DFT results

PET-MAD-S 1.6 (machine-learned potential) gives Cu2CoS3 [Pmmn] (+1% uniaxial strain along [001]) an energy relative to the unstrained cell of 0.109 meV/atom and a uniaxial stress, positive in tension of 0.267 GPa.
HSE06 gives yttrium phosphate (YPO4) [P6_222] (remark: doubtful) a hole mass (harmonic mean over directions) of 3.430 m_e.
PET-OMAD-S (machine-learned potential) gives CuRbS2Zn [Cmme] a volume of 22 Å³/atom.
PBEsol+D3(BJ) predicts that ordered Sn2CTe0.5Se0.5 [P-6m2] (P = 9 GPa) (remark: doubtful: it relaxed to a cell whose proportions differ from the given one's by over 8%) has a density of states within about 0.2 eV of the Fermi level of 0.275 states/eV per atom.
PET-OMat-S (machine-learned potential) gives Al3RhCo4Ir4 [P2/m] (remark: without LO-TO splitting) a highest zone-center phonon of 391 cm-1.
r²SCAN predicts that BMg2Pt4 [Cmmm] (P = 12 GPa) has a longest distance from B to its first shell of neighbours of 2.060 Å and a change in volume of -5.822 %.
r²SCAN gives Y3Sb2Se [Immm] a density of 5.834 g/cm³, a mean distance to the nearest neighbour of 3.016 Å, a lattice constant a of 4.288 Å, a lattice constant b of 6.084 Å, a lattice constant c of 12.86 Å and a mean distance from the Y site to its 6 nearest neighbours of 3.035 Å.
B3LYP gives C9H5N [P-1] (P = 3 GPa) a calculated band gap of 4.2 eV.
r²SCAN predicts that C6H3I3 [P212121] (at 1.5 GPa) (remark: doubtful) has a hole mass (harmonic mean over directions) of 1.354 m_e.
EAM (force field) gives Co2Ni2PdPt5 [P2/m] (remark: without LO-TO splitting) a highest zone-center phonon of 238 cm-1.
r²SCAN predicts that BeCd6S2Te8Zn3 [P1] has a volume of 30 Å³/atom.
SevenNet-0 (machine-learned potential) predicts that Cu8Ga [I4/mmm] has a lowest optical phonon at the zone centre (negative if imaginary) of 111.5 cm⁻¹.
PBEsol gives Rb2MgCl2Br2 [I4/mmm] a hole mass (harmonic mean over directions) of 1.810 m_e, a shear modulus (Hill average) of 9.71 GPa, a Young's modulus (Hill average) of 25.24 GPa, an elastic constant C11 of 42.68 GPa and an elastic constant C12 of 13.30 GPa.
HSE06 predicts that F4H2Sr [Fddd] has a density of 3.116 g/cm³, a mean distance to the nearest neighbour of 1.332 Å, a lattice constant a of 5.732 Å, a lattice constant b of 10.69 Å, a lattice constant c of 11.53 Å and a mean distance from the Sr site to its 8 nearest neighbours of 2.519 Å.
HSE06 gives IrMn3Ag2 [Pm] (remark: doubtful) a formation energy of -0.1 eV/atom.
r²SCAN gives Ag3Cu2Gd6Zn [I4mm] a bulk modulus of 67 GPa.
MS2 gives Sn4Ge3Si3 [Imm2] (-4.5% biaxial strain in the (001) plane) a density of states within about 0.2 eV of the Fermi level of 0.109 states/eV per atom, an energy relative to the unstrained cell of 40.02 meV/atom and a mean in-plane stress, positive in tension of -5.424 GPa.
r²SCAN predicts that Hf3In3IrPd [P-6] ((11-20) plane strained biaxially by -2%) (remark: doubtful) has an energy relative to the unstrained cell of 10.30 meV/atom.
HISS predicts that Al2Ge2H12N2 [P2_1/c] has a calculated smallest direct gap of 4.906 eV and a hole mass (harmonic mean over directions) of 1.442 m_e.
AM05 gives HgSnTe3Zn [I4mm] (P = 1 GPa) a density of states within about 0.2 eV of the Fermi level of 0.357 states/eV per atom.
PBEsol gives Co2GeMg2 [P4/mbm] a formation energy of -0.2 eV/atom.
vdW-DF-C09 gives GeSnS2Te2 [P-3m1] a volume of 24 Å³/atom.
LDA gives ordered In2S0.5Se0.5Te2 [Cm] (remark: doubtful: it includes the strain energy of another functional's geometry) a formation energy of -0.3 eV/atom.
rev-vdW-DF2 gives ReCl4 [Cmmm] a largest spin moment on one atom of 1.228 μB.
r2SCAN+rVV10 gives H4O2Pb2SSe [Pc] a mean distance from the Pb site to its 2 nearest neighbours of 2.189 Å.
DD-PBE0 gives F3SrTl [Pm-3m] (at the lattice parameters of TlYbF3) an onset of strong absorption (10 per μm) of 7.281 eV, a reflectance at 589 nm of 6.084 %, a refractive index at 589 nm of 1.655, an extinction coefficient at 589 nm of 0.000, a refractive index at 193 nm of 1.913 and an extinction coefficient at 193 nm of 0.000.
CHGNet 0.3.0 (machine-learned potential) gives ilmenite-type calcium stannate ((0001) plane strained biaxially by -4.5%) a volume of 13 Å³/atom. In the lab, unstrained CaSnO3 (R-3) shows a volume of 13.29 Å³/atom (diffraction).
optPBE-vdW gives InSnTe [R-3m] a formation energy of -0.2 eV/atom.
LDA gives Sr2HfO4 [I4/mmm] (at 15 GPa) a volume of 13 Å³/atom.
r²SCAN predicts that HfO4V [I4_1md] (uniaxial strain ε = +1.5% along [100]) has a lattice constant c of 6.054 Å, a density of 7.224 g/cm³, a mean distance to the nearest neighbour of 1.939 Å, a shortest distance from V to its first shell of neighbours of 1.904 Å, a longest distance from V to its first shell of neighbours of 2.043 Å and a mean transverse strain of -0.185 %.
MACE-MPA-0 (machine-learned potential) predicts that FeS [P63/mmc] has a volume of 12 Å³/atom. When FeS (P-62c) is measured, the volume is 15.09 Å³/atom (diffraction).
optPBE-vdW gives PtSiZr [Pnma] (uniaxial strain ε = +1.2% along [100]) a calculated band gap of 0.0 eV.